Computed values

Crystal, Space group, Case, Functional, Remark, Theoretical band gap E_g [eV], measured
2H-tungsten(IV) selenide, "P63/mmc, hexagonal", -, MS2, -, 1.42, band gap = 1.2 eV (2H)
rock-salt rubidium bromide, -, -, PBE, -, 4.19, band gap = 7.4 eV (rocksalt)
monoclinic Na2Zn3Se4O12, "C2/c, monoclinic", -, B3LYP, -, 5.52, -
monoclinic Rb4GeP4S12, "C2/c, monoclinic", at the r2SCAN+rVV10 geometry, DD-r²SCANH with spin-orbit coupling, -, 4.08, Rb4GeP4S12 (monoclinic): band gap = 3.0 eV
SmNbO4, C2/c, -, PBE, 4f levels left out, 3.82, "band gap = 4.95 eV (monoclinic fergusonite, powder, UV-vis diffuse reflectance)"
CaV2O6, C2/m, -, B3LYP, it relaxed far from the starting structure, 4.74, -
ferroelectric strontium bismuth niobium oxide, -, -, RPBE, -, 2.95, "band gap = 3.43 eV (powder, UV-visible absorption edge)"
cubic beryllium telluride, "F-43m, cubic", -, OFR2, -, 2.15, band gap = 2.8 eV
antifluorite disodium selenide, "Fm-3m, cubic", at the r2SCAN+rVV10 geometry, G₀W₀@r²SCAN, -, 4.23, -
hexagonal potassium tetrasilicate, "P63/m, hexagonal", -, r2SCAN, -, 5.58, -
chalcopyrite AgGaS2, I-42d, on the r2SCAN structure, B3LYP, -, 2.51, "band gap = 2.7 eV (77 K, photoluminescence excitation)"
zinc-blende CdTe, F-43m, on the r2SCAN+rVV10 structure, an optimally tuned hybrid with spin-orbit coupling, -, 1.61, band gap = 1.44 eV (298 K)
chalcopyrite cadmium germanium diarsenide, "I-42d, tetragonal", -, PBE0, -, 1.00, "band gap = 0.53 eV (chalcopyrite, 298 K)"
Ca3Ga3TaSi2O14, P321, -, B3LYP, -, 6.03, -
cubic iridium triantimonide, "Im-3, cubic", -, PBE, -, 0.00, -
hexagonal yttrium monoaluminate, -, -, r²SCANh, -, 5.26, -
GaInO3 II, -, structure from r2SCAN relaxation, HISS, -, 4.35, "GaInO3 (β-Ga2O3 type, C2/m): band gap = 3.3 eV (approximate)"
defect chalcopyrite zinc gallium sulfide, -, -, optB86b-vdW, -, 2.28, -
orthorhombic disodium metasilicate, "Cmc21, orthorhombic", -, vdW-DF-cx, -, 4.03, -
scheelite-type PbWO4, I41/a, -, RPBE, -, 3.60, optical gap = 4.3 eV (exciton peak from polarized reflectivity)
orthorhombic NGO, "Pnma, orthorhombic", -, HSEsol, 4f levels left out, 5.84, band gap = 3.8 eV (single crystal)
rock-salt CaSe, Fm-3m, on the r2SCAN+rVV10 structure, HSE06 with spin-orbit coupling, -, 2.82, band gap = 3.85 eV
monoclinic Nb3Se5Cl7, "P21/m, monoclinic", -, r²SCANh, -, 2.08, "band gap = 1.49 eV (monoclinic, 300 K)"
Hg3Se2Br2, C2/m, on the r2SCAN+rVV10 structure, HSE06, -, 2.32, band gap = 2.22 eV (direct)